## monoclinic PtAgCu3 [No. 8]
LDA results
volume: 12.9 Å³/atom

## tetragonal MgSe [No. 136]
SCAN results
volume: 27.1 Å³/atom

## tetragonal TaPd2 [No. 139]
r²SCAN results
volume: 15.8 Å³/atom
measured: TaPd2 (Immm): volume 15.36 Å³/atom (diffraction)

## triclinic Ta4Co7Rh [No. 2]
r²SCAN results
volume: 12.8 Å³/atom

## tetragonal PtCu2Al [No. 119]
EAM (force field) results
volume: 13.1 Å³/atom

## TiNI [P4/nmm]
vdW-DF2 results
volume: 21.8 Å³/atom
measured: TiNI (Pmmn): volume 20.68 Å³/atom (diffraction)

## monoclinic CuAg2C3N3S3 [No. 8], +3.6% (001) biaxial strain
HSE06 results
volume: 22.8 Å³/atom

## tetragonal AgIn3P2Se2 [No. 115]
PBEsol results
volume: 26.3 Å³/atom

## orthorhombic Ni4AgIn [No. 65]
rev-vdW-DF2 results
volume: 13.2 Å³/atom

## monoclinic SnZnSeTe [No. 6]
PBEsol results
volume: 28.1 Å³/atom

## trigonal Cd2Mg2STe3 [No. 156]
r²SCAN results
volume: 31.7 Å³/atom

## rock-salt SrO, uniaxial [110] strain of -0.5%
rigid-ion Morse (force field) results
volume: 17.0 Å³/atom
measured: unstrained SrO (Fm-3m): volume 14.99 Å³/atom (diffraction)

## tetragonal ordered Mg0.5Zn0.5Te [No. 115], uniaxial [001] strain of -1.2%
PET-MAD-S 1.6 (machine-learned potential) results
volume: 30.9 Å³/atom

## monoclinic ordered W0.5Mo0.5Se2 [No. 8]
HSE06+D3(BJ) results
volume: 18.9 Å³/atom

## B2ClBr5 [Pm], at 2 GPa
vdW-DF results
volume: 28.1 Å³/atom

## orthorhombic TaVSn [No. 74]
r²SCAN+SOC results
volume: 17.4 Å³/atom

## trigonal Ca2CdP2 [No. 156]
PBEsol results
volume: 23.4 Å³/atom
measured: Ca2CdP2 (Cmc21): volume 23.95 Å³/atom (296 K, diffraction)

## hexagonal MoN [No. 194], under an applied pressure of 3 GPa
TPSS results
volume: 10.0 Å³/atom
measured: MoN (P63mc) at ambient pressure: volume 10.01 Å³/atom (diffraction)

## tetragonal ZnPbP2 [No. 122], +2% (001) biaxial strain
r²SCAN results
volume: 24.3 Å³/atom

## tetragonal Y2ZnAl [No. 123]
HSE06 results
volume: 23.2 Å³/atom

## CdGaSbSe [R3m]
MACE-MPA-0 (machine-learned potential) results
volume: 29.8 Å³/atom

## Mg4STe3 [P3m1]
PET-OMat-S (machine-learned potential) results
volume: 31.4 Å³/atom

## monoclinic Co2SbAsS2 [No. 4], uniaxial [001] strain of +3%
PET-OMat-S+D3(BJ) (machine-learned potential) results
volume: 15.4 Å³/atom

## rhombohedral Cd5SSe3Te [No. 160], uniaxial [11-20] strain of +1.2%
HSE06 results
volume: 29.6 Å³/atom